When orthorhombic CsH [#67] is calculated with r²SCAN, the volume per atom is 41.7 Å³ per atom. In experiments on CsH (Fm-3m), the volume is 32.40 Å³/atom (diffraction).